Calculated properties

formula, space group, system, method, remark, magnetization M [μB/atom], observed
tetragonal Co2Pd, I4/mmm, -, DFT-PBEsol, -, 1.23, -
orthorhombic FeAlF5 (100) surface, Immm, 3.6 Å thick, RPBE, -, 0.57, -
orthorhombic HfNbTi2O8, Cmm2, -, DFT-r2SCAN, -, 0.08, -
corundum V2O3 (0001) surface, R-3c, 9.5 Å thick, rev-vdW-DF2+U, -, 0.80, -
Fe, -, "(0001)-oriented film, around 10 angstroms thick, outermost iron swapped out for cobalt", DFT-PBE, doubtful, 0.71, -
VSnSe4, C2/m, "sheet, 2 layers", r2SCAN+rVV10, -, 0.18, -
hexagonal Fe3Sn, P63/mmc, -, DFT-PBE, -, 1.71, "saturation moment per atom 1.7 μB (single crystal, 2 K, SQUID magnetometry)"
AlVSe4, P2/m, "sheet, 1 layer", PBE+D3(BJ), -, 0.02, -